[r2SCAN] cubic InIr₂Lu [No. 225]: atomic volume = 17.5 Å3/atom
[PBEsol] tavorite-type FeSO₅H: atomic volume = 10.6 Å3/atom
[HSE06] rhombohedral FeK₂IO₆ [No. 166]: atomic volume = 13.3 Å3/atom
[PBE] triclinic CdLiBO₃ [No. 2]: atomic volume = 11.5 Å3/atom; vs experimental value: volume = 10.99 Å³/atom (diffraction)